DFT results

formula & symmetry & system & method & remark & result & observed \\
\hline
Cs2TlGaCl3F3 & R3m & - & GGA-PBE & - & unit-cell parameter a 7.182 Å; lattice parameter c 17.82 Å; mass per unit volume 4.400 g/cm3; average nearest-neighbor distance ⟨d_NN⟩ 2.611 Å & - \\
KInSn2O6 & P4/mmm & 5 GPa & r²SCAN & - & unit-cell parameter a 3.994 Å; lattice parameter c 7.921 Å; mass per unit volume 6.405 g/cm3; average nearest-neighbor distance ⟨d_NN⟩ 2.140 Å; ⟨d_NN⟩ (Sn site, 6-fold coordination) 2.008 Å & - \\
ordered Ga0.4Al0.6As0.8Sb0.2 & R3m & - & GGA-PBEsol & - & unit-cell parameter a 4.087 Å; lattice parameter c 50.12 Å; mass per unit volume 4.411 g/cm3; average nearest-neighbor distance ⟨d_NN⟩ 2.478 Å & - \\
Ti2IrNiSi2 & P2_1/m & +0.75% [001] uniaxial strain & GGA-PBE & - & unit-cell parameter a 6.222 Å; b-axis lattice constant 3.744 Å; lattice parameter c 7.216 Å; mass per unit volume 7.958 g/cm3; average nearest-neighbor distance ⟨d_NN⟩ 2.437 Å; minimum distance from Si to its nearest neighbors 2.308 Å & - \\
VSi & Amm2 & -1% uniaxial strain along [001] & GGA-PBE & - & unit-cell parameter a 3.883 Å; b-axis lattice constant 3.009 Å; lattice parameter c 4.505 Å; mass per unit volume 4.987 g/cm3; average nearest-neighbor distance ⟨d_NN⟩ 2.529 Å; minimum distance from Si to its nearest neighbors 2.529 Å & - \\
Hf3NbFe8 & P3m1 & - & GGA-PBE & - & unit-cell parameter a 4.905 Å; lattice parameter c 7.982 Å; mass per unit volume 10.73 g/cm3; average nearest-neighbor distance ⟨d_NN⟩ 2.574 Å; minimum distance from Hf to its nearest neighbors 2.823 Å; longest Hf–neighbour distance in the first coordination sphere 3.019 Å & - \\
ZrSi4C3Ge2 & R3m & 3 GPa & GGA-PBEsol & - & unit-cell parameter a 3.039 Å; lattice parameter c 51.57 Å; mass per unit volume 4.649 g/cm3; average nearest-neighbor distance ⟨d_NN⟩ 2.083 Å; minimum distance from C to its nearest neighbors 1.846 Å; longest C–neighbour distance in the first coordination sphere 1.915 Å & - \\
ordered Mg0.25Cd0.25Zn0.5O & Cm & - & GGA-PBE & - & unit-cell parameter a 12.30 Å; b-axis lattice constant 3.371 Å; lattice parameter c 5.872 Å; mass per unit volume 5.128 g/cm3; average nearest-neighbor distance ⟨d_NN⟩ 2.019 Å; ∠(a, c) of the conventional cell 118.2 deg & - \\
zinc-blende ZnS & - & -1% [111] uniaxial strain & GGA-PBEsol & - & unit-cell parameter a 5.350 Å; mass per unit volume 4.227 g/cm3; average nearest-neighbor distance ⟨d_NN⟩ 2.312 Å; minimum distance from Zn to its nearest neighbors 2.312 Å; longest Zn–neighbour distance in the first coordination sphere 2.318 Å; average transverse strain 0.248 % & unstrained ZnS (cubic, F-43m): a = 5.41 Å (300 K); unstrained ZnS (sphalerite, F-43m): density = 4.09 g/cm³ \\
cubic BaZrO3 & Pm-3m & +2% equibiaxial strain in (111) & GGA-PBE & - & unit-cell parameter a 4.266 Å; mass per unit volume 5.920 g/cm3; average nearest-neighbor distance ⟨d_NN⟩ 2.303 Å; minimum distance from O to its nearest neighbors 2.133 Å; longest O–neighbour distance in the first coordination sphere 2.133 Å; strain perpendicular to the (111) plane -1.363 % & unstrained BaZrO3 (Pm-3m): a = 4.19 Å, density = 6.26 g/cm³ (pycnometry) \\
ordered Na0.25Li1.75O & P-43m & - & GGA-PBE & - & unit-cell parameter a 4.782 Å; mass per unit volume 2.058 g/cm3; average nearest-neighbor distance ⟨d_NN⟩ 2.039 Å; minimum distance from Na to its nearest neighbors 2.169 Å; longest Na–neighbour distance in the first coordination sphere 2.391 Å & - \\
BaSnSTe & Pmm2 & - & GGA-PBEsol & doubtful & unit-cell parameter a 4.313 Å & - \\
TiSO5 & Pnma & 4.5 GPa & GGA-PBEsol & - & unit-cell parameter a 11.00 Å; b-axis lattice constant 5.176 Å; lattice parameter c 6.471 Å; mass per unit volume 2.884 g/cm3; average nearest-neighbor distance ⟨d_NN⟩ 1.552 Å; minimum distance from Ti to its nearest neighbors 1.768 Å & TiSO5 (orthorhombic, Pmn21) at ambient pressure: density = 2.96 g/cm³; TiSO5 (Pnma): a = 10.953, b = 5.152, c = 6.426 Å (298 K, diffraction, on the paper's own axes) \\
Ru2CoNi2Si10 & R3m & - & r²SCAN & - & unit-cell parameter a 3.817 Å; lattice parameter c 48.43 Å; mass per unit volume 5.375 g/cm3; average nearest-neighbor distance ⟨d_NN⟩ 2.324 Å; minimum distance from Co to its nearest neighbors 2.255 Å; longest Co–neighbour distance in the first coordination sphere 2.345 Å & - \\
CuZnSe2 & R3m & +2% equibiaxial strain in (0001) & r²SCAN & - & unit-cell parameter a 3.993 Å; lattice parameter c 19.05 Å; mass per unit volume 5.431 g/cm3; average nearest-neighbor distance ⟨d_NN⟩ 2.416 Å; minimum distance from Cu to its nearest neighbors 2.401 Å; longest Cu–neighbour distance in the first coordination sphere 2.416 Å & - \\
CrVS4 & P2/m & - & PBE+D3(BJ) & - & unit-cell parameter a 5.446 Å; b-axis lattice constant 3.147 Å; lattice parameter c 5.626 Å; mass per unit volume 3.981 g/cm3; average nearest-neighbor distance ⟨d_NN⟩ 2.319 Å; ∠(a, c) of the conventional cell 90.08 deg & - \\